First-principles data

According to r2SCAN, RhThSi3 (I4mm) has a Drude plasma energy of 4.0 eV, an rms Fermi velocity of 0.58 ×10⁶ m/s, a total density of states at EF (spin up + spin down) of 0.32 per eV per atom, a λep of 0.44, a λtr of 0.45 and a λtr-weighted median phonon energy of 17 meV.
At the r2SCAN level, Ni4Zr3Ge4 (Immm) shows a Drude plasma energy of 1.8 eV, an rms Fermi velocity of 0.25 ×10⁶ m/s, an ω_log of 17 meV, an Allen–Dynes root-mean-square phonon frequency ω2 of 20 meV, a product λ⟨ω²⟩ of electron-phonon coupling strength and mean-square phonon energy of 82 meV² and a λ-weighted median phonon energy of 19 meV.
According to r2SCAN, RuMg3Er2 (P4/mmm) has a plasma frequency along the a axis of 4.9 eV and an ωp (E ∥ c) of 5.0 eV.
At the r2SCAN level, PdNdAs (P6_3/mmc) shows a plasma frequency along the a axis of 2.2 eV and an ωp (E ∥ c) of 1.2 eV.
At the r2SCAN level, Y3Pd4 (R-3) shows a plasma frequency along the a axis of 2.8 eV and an ωp (E ∥ c) of 3.1 eV.
According to PBEsol+SOC, Sn3NiBa (I4mm) has a Drude plasma energy of 4.0 eV, an rms Fermi velocity of 0.65 ×10⁶ m/s, an ω_log of 12 meV, an Allen–Dynes root-mean-square phonon frequency ω2 of 14 meV, a product λ⟨ω²⟩ of electron-phonon coupling strength and mean-square phonon energy of 51 meV² and a λ-weighted median phonon energy of 12 meV.
At the r2SCAN level, Ir3LaB2 (P6/mmm) shows a Drude plasma energy of 4.0 eV, an rms Fermi velocity of 0.52 ×10⁶ m/s, an ω_log of 8.8 meV, an Allen–Dynes root-mean-square phonon frequency ω2 of 20 meV, a product λ⟨ω²⟩ of electron-phonon coupling strength and mean-square phonon energy of 340 meV² and a λ-weighted median phonon energy of 7.4 meV.
According to PBEsol, Pt2Pd3Fe (Cmmm) has a majority-spin plasma energy of 4.7 eV, a N(EF) for majority spin of 0.33 per eV per atom, a majority-spin electron–phonon coupling constant λ of 0.18, a λtr (majority spin) of 0.18, a minority-spin plasma energy of 3.2 eV and a N(EF) for minority spin of 0.57 per eV per atom.
According to r2SCAN, Cu2Nb (P6/mmm) has a plasma frequency along the a axis of 2.6 eV and an ωp (E ∥ c) of 7.6 eV.
According to r2SCAN, Os2PrSi2 (I4/mmm) has a Drude plasma energy of 4.7 eV, an rms Fermi velocity of 0.56 ×10⁶ m/s, a total density of states at EF (spin up + spin down) of 0.46 per eV per atom, a λep of 0.29, a λtr of 0.31 and a λtr-weighted median phonon energy of 15 meV.
According to PBEsol+SOC, BiLa5Te4 (I4/mmm) has a Drude plasma energy of 4.1 eV, an rms Fermi velocity of 0.60 ×10⁶ m/s, an ω_log of 9.7 meV, an Allen–Dynes root-mean-square phonon frequency ω2 of 11 meV, a product λ⟨ω²⟩ of electron-phonon coupling strength and mean-square phonon energy of 40 meV² and a λ-weighted median phonon energy of 10 meV.
According to r2SCAN, Cu2TiP (I4_1/amd) has a plasma frequency along the a axis of 3.3 eV and an ωp (E ∥ c) of 2.7 eV.
According to PBEsol+SOC, Zr2SbP (P63/mmc) has a plasma frequency along the a axis of 2.4 eV and an ωp (E ∥ c) of 2.0 eV.
According to r2SCAN, super-Cmcm InSb has a plasma frequency along the a axis of 7.6 eV, a ħω_p,b of 7.4 eV and an ωp (E ∥ c) of 3.2 eV.
According to r2SCAN, Zr8C5N3 (R-3m) has a Drude plasma energy of 5.7 eV, an rms Fermi velocity of 0.86 ×10⁶ m/s, a total density of states at EF (spin up + spin down) of 0.21 per eV per atom, a λep of 0.42, a λtr of 0.50 and a λtr-weighted median phonon energy of 36 meV.
According to r2SCAN, Al3CuNd (I4mm) has a plasma frequency along the a axis of 4.9 eV and an ωp (E ∥ c) of 4.0 eV.
According to r2SCAN, Ti3S4 (P6_3/m) has a Drude plasma energy of 1.8 eV, an rms Fermi velocity of 0.30 ×10⁶ m/s, a total density of states at EF (spin up + spin down) of 0.27 per eV per atom, a λep of 0.22, a λtr of 0.24 and a λtr-weighted median phonon energy of 24 meV.
According to r2SCAN, Sc4GeSe3 (I4/mmm) has a plasma frequency along the a axis of 4.5 eV and an ωp (E ∥ c) of 3.6 eV.
At the r2SCAN level, ThSi (Pnma) shows a Drude plasma energy of 2.8 eV, an rms Fermi velocity of 0.38 ×10⁶ m/s, an ω_log of 14 meV, an Allen–Dynes root-mean-square phonon frequency ω2 of 20 meV, a product λ⟨ω²⟩ of electron-phonon coupling strength and mean-square phonon energy of 190 meV² and a λ-weighted median phonon energy of 12 meV.
At the r2SCAN level, ZrTi7N8 (Fm-3m) shows a Drude plasma energy of 7.2 eV, an rms Fermi velocity of 0.69 ×10⁶ m/s, a total density of states at EF (spin up + spin down) of 0.41 per eV per atom, a λep of 0.81, a λtr of 1.06 and a λtr-weighted median phonon energy of 27 meV.
At the PBEsol+SOC level, LaTe2 (Pma2) shows a Drude plasma energy of 4.5 eV, an rms Fermi velocity of 1.08 ×10⁶ m/s, an ω_log of 6.3 meV, an Allen–Dynes root-mean-square phonon frequency ω2 of 8.5 meV, a product λ⟨ω²⟩ of electron-phonon coupling strength and mean-square phonon energy of 43 meV² and a λ-weighted median phonon energy of 6.7 meV.
At the r2SCAN level, PtSi (I4/mcm) shows a plasma frequency along the a axis of 2.7 eV and an ωp (E ∥ c) of 4.0 eV. In experiments on PtSi (Pnma), the plasma energy is 3.69 eV (film, IR ellipsometry).
According to r2SCAN, Au2PtMg3 (P4/mmm) has a plasma frequency along the a axis of 8.0 eV and an ωp (E ∥ c) of 7.1 eV.
According to PBEsol+SOC, Bi2Tl (P6/mmm) has a Drude plasma energy of 6.3 eV, an rms Fermi velocity of 0.96 ×10⁶ m/s, an ω_log of 4.1 meV, an Allen–Dynes root-mean-square phonon frequency ω2 of 5.3 meV, a product λ⟨ω²⟩ of electron-phonon coupling strength and mean-square phonon energy of 43 meV² and a λ-weighted median phonon energy of 4.0 meV.
According to r2SCAN, TiGeSi (Cmcm) has a Drude plasma energy of 3.0 eV, an rms Fermi velocity of 0.48 ×10⁶ m/s, an ω_log of 27 meV, an Allen–Dynes root-mean-square phonon frequency ω2 of 32 meV, a product λ⟨ω²⟩ of electron-phonon coupling strength and mean-square phonon energy of 180 meV² and a λ-weighted median phonon energy of 33 meV.
According to r2SCAN, RuO3 (P6_322) has a Drude plasma energy of 2.4 eV, an rms Fermi velocity of 0.27 ×10⁶ m/s, an ω_log of 44 meV, an Allen–Dynes root-mean-square phonon frequency ω2 of 53 meV, a product λ⟨ω²⟩ of electron-phonon coupling strength and mean-square phonon energy of 720 meV² and a λ-weighted median phonon energy of 49 meV.
At the r2SCAN level, WNbTa4 (P4/mmm) shows a Drude plasma energy of 7.2 eV, an rms Fermi velocity of 0.58 ×10⁶ m/s, a total density of states at EF (spin up + spin down) of 1.04 per eV per atom, a λep of 0.78, a λtr of 0.72 and a λtr-weighted median phonon energy of 15 meV.
At the r2SCAN level, Ga2Sr2BaGe2 (Immm) shows a plasma frequency along the a axis of 3.1 eV, a ħω_p,b of 2.5 eV and an ωp (E ∥ c) of 0.89 eV.
At the PBEsol+SOC level, TiAl3-type Ga3Hf shows a plasma frequency along the a axis of 5.5 eV and an ωp (E ∥ c) of 5.0 eV.
According to r2SCAN, Ni2ScSi2 (I4/mmm) has a plasma frequency along the a axis of 4.5 eV and an ωp (E ∥ c) of 6.3 eV.
At the r2SCAN level, LaPdGa (Pnma) shows a plasma frequency along the a axis of 2.7 eV, a ħω_p,b of 3.0 eV and an ωp (E ∥ c) of 2.5 eV.
At the PBEsol+SOC level, ThNi2H2 (P6/mmm) shows a plasma frequency along the a axis of 4.4 eV and an ωp (E ∥ c) of 6.2 eV.